1. hexagonal WMoN₂ (P6̄m2): DFT (PBE) volume 10.2 Å³/atom
2. monoclinic NiPd₃Ge₄ (Pm): DFT (PBEsol) shortest distance from Pd to its first shell of neighbours 2.419 Å, longest distance from Pd to its first shell of neighbours 2.933 Å
3. tetragonal GeBiSbSe₄ (I4̄m2), at 2 GPa: PET-OMAD-S (machine-learned potential) volume 25.0 Å³/atom
4. orthorhombic AuMn₂CoO₄ (Pmmm): MACE-MPA-0 (machine-learned potential) shear modulus (Hill average) 31.28 GPa, Young's modulus (Hill average) 87.32 GPa
5. CdZnGa4O8 (C2/m), -0.5% biaxial strain in the (001) plane: PBE+D3(BJ) computed band gap 0.74 eV
6. tetragonal TiTaCo₆ (P4/mmm): DFT (PBE) density of states within about 0.2 eV of the Fermi level 1.094 states/eV per atom
7. orthorhombic EuRhTl₂Si₂ (Imma): PBE+U volume 24.5 Å³/atom
8. trigonal Zn₂SSe (P3m1), -0.75% uniaxial strain along [0001]: DFT (PBE) energy relative to the unstrained cell 0.545 meV/atom, uniaxial stress, positive in tension -0.832 GPa
9. trigonal Ta₄RuS₈ (P3̄m1), +3% biaxial strain in the (0001) plane: PBE+D3(BJ) volume 18.1 Å³/atom
10. orthorhombic HfSnO₄ (Cmmm): optB88-vdW volume 12.6 Å³/atom
11. trigonal AlNO₄ (P3₁21): DFT (r2SCAN) lattice constant a 4.421 Å, lattice constant c 10.46 Å, density 2.953 g/cm³, mean distance to the nearest neighbour 1.437 Å, shortest distance from O to its first shell of neighbours 1.367 Å, longest distance from O to its first shell of neighbours 1.374 Å
12. rhombohedral Sn₃Si₂ (R3m): PET-OMat-S (machine-learned potential) (remark: without LO-TO splitting) highest zone-center phonon 432 cm-1
13. orthorhombic In₃Ga₂AlAs₆ (C222): DFT (PBEsol) lattice constant a 5.864 Å, lattice constant b 17.57 Å, lattice constant c 5.896 Å, density 5.249 g/cm³, mean distance to the nearest neighbour 2.510 Å
14. Mn2Fe3PdNi4 (P4mm): DFT (PBE) computed band gap 0.00 eV
15. orthorhombic GaAl₂N₃ (C222): DFT (r2SCAN) hole mass (harmonic mean over directions) 0.639 m_e
16. cubic Ni₂AuGe (Fm3̄m): revPBE density of states within about 0.2 eV of the Fermi level 0.701 states/eV per atom, mean Fermi velocity 4.974 10⁵ m/s
17. LaAlSi (I41md), +1% biaxial strain in the (001) plane: DFT (PBE) (remark: without LO-TO splitting) highest zone-center phonon 416 cm-1 [experiment: unstrained LaAlSi (body-centered tetragonal, LaPtGe-type, I41md): highest zone-centre phonon = 422 cm⁻¹ (single crystal, 300 K, polarized Raman spectroscopy)]
18. hexagonal Pd₈Pb₃Si (P6̄m2): DFT (r2SCAN) computed band gap 0.00 eV
19. monoclinic CoBi₂VO₆ (C2/c): PBE+U largest spin moment on one atom 2.710 μB
20. simple cubic elemental antimony: DFT (r2SCAN) lattice constant a 3.087 Å, density 6.873 g/cm³, mean distance to the nearest neighbour 3.087 Å [experiment: a = 3.16 Å (diffraction); Sb (alpha (grey), rhombohedral, R-3m): density = 6.68 g/cm³ (298 K)]
21. monoclinic IrMn (C2/m): DFT (PBEsol) density of states within about 0.4 eV of the Fermi level 0.920 states/eV per atom, largest spin moment on one atom 2.580 μB
22. hexagonal W₂TaReS₈ (P6̄m2), -2% uniaxial strain along [11-20]: PBE+D3(BJ) lattice constant c 23.92 Å, density 7.840 g/cm³, mean distance to the nearest neighbour 2.408 Å, shortest distance from W to its first shell of neighbours 2.406 Å, longest distance from W to its first shell of neighbours 2.428 Å, mean transverse strain 0.416 %
23. monoclinic HfTaNb₂N₄ (P2/m), at 10 GPa: DFT (r2SCAN) computed band gap 0.00 eV
24. trigonal NbPtS₄ (P3̄m1): DFT (LDA) density of states within about 0.2 eV of the Fermi level 0.401 states/eV per atom
25. orthorhombic TiSi₂O₆ (C222), at 2 GPa: rigid-ion Morse (force field) lowest optical phonon at the zone centre (negative if imaginary) -86.42 cm⁻¹
26. tetragonal SrCaTi₂O₆ (I4̄2m), -3.6% biaxial strain in the (001) plane, other dimensions held: DFT (r2SCAN) hole mass (harmonic mean over directions) 0.954 m_e, energy relative to the unstrained cell 41.98 meV/atom, mean in-plane stress, positive in tension -17.57 GPa
27. Li4Fe4As3Bi (P4mm), spins ferromagnetic: rVV10 (remark: doubtful: it includes the strain energy of another functional's geometry) formation energy -0.24 eV/atom
28. tetragonal SmMn₂Si₂ (I4/mmm): DFT (PBEsol) volume 15.7 Å³/atom
29. rhombohedral Y₂Ag₅Al (R3̄m): PET-OMat-S (machine-learned potential) lowest optical phonon at the zone centre (negative if imaginary) 34.29 cm⁻¹
30. baddeleyite-type hafnium dioxide: optB88-vdW hole mass (harmonic mean over directions) 2.223 m_e
31. tetragonal SrSbSe₂F (P4/nmm), -1.2% biaxial strain in the (001) plane: r2SCAN+D3(BJ) volume 23.5 Å³/atom
32. cubic perovskite barium titanium oxide: GW (G0W0@PBE) computed band gap 3.05 eV [experiment: band gap = 3.41 eV (thermal gap from high-temperature equilibrium conductivity (above 600 C), conductivity minimum vs PO2)]